Calculated properties

1. cubic PtMn3 [Pm-3m, #221]: MACE-MPA-0 (machine-learned potential) (remark: not the ground state) incompressibility 133 GPa
2. CsCl-type IrAl: DFT-PBE incompressibility 227 GPa
3. hexagonal Sr3BAsO3 [P63/mmc, #194]: MACE-MPA-0 (machine-learned potential) incompressibility 58 GPa
4. monoclinic Ti2IrPdSi4 [Pm, #6]: PET-OMat-S (machine-learned potential) incompressibility 147 GPa
5. L12 NbIr3, at 7.5 gigapascals: PET-OMat-S (machine-learned potential) incompressibility 340 GPa
6. rhombohedral ScIn2GaO6 [R3, #146]: DFT-PBEsol incompressibility 180 GPa
7. orthorhombic Nb2TiTaO8 [Pmmm, #47]: PET-OMat-S (machine-learned potential) incompressibility 210 GPa
8. δ-tungsten carbide, using the WN cell parameters: CHGNet 0.3.0 (machine-learned potential) incompressibility 356 GPa [expt.: unstrained WC (hexagonal, P-6m2): bulk modulus = 439 GPa]
9. GeC3 [P-4m2]: rev-vdW-DF2 incompressibility 248 GPa
10. tetragonal rutile stannic oxide: DFT-PBE incompressibility 171 GPa [expt.: bulk modulus = 205 GPa]
11. rhombohedral PtAgIr3 [R3m, #160]: PET-OMAD-S (machine-learned potential) incompressibility 270 GPa
12. tetragonal RuFeAl2 [P4/mmm, #123]: SevenNet-0 (machine-learned potential) incompressibility 145 GPa
13. wurtzite ZnO [P63mc]: DFT (LDA) incompressibility 168 GPa [expt.: bulk modulus = 143 GPa]
14. orthorhombic In4PSb3 [Pmm2, #25]: MACE-MPA-0 (machine-learned potential) incompressibility 44 GPa
15. hexagonal InScSe3 [P63/mmc, #194]: DFT-PBE incompressibility 54 GPa
16. rhombohedral Sn2Si5 [R3m, #160]: PET-OMAD-S (machine-learned potential) incompressibility 68 GPa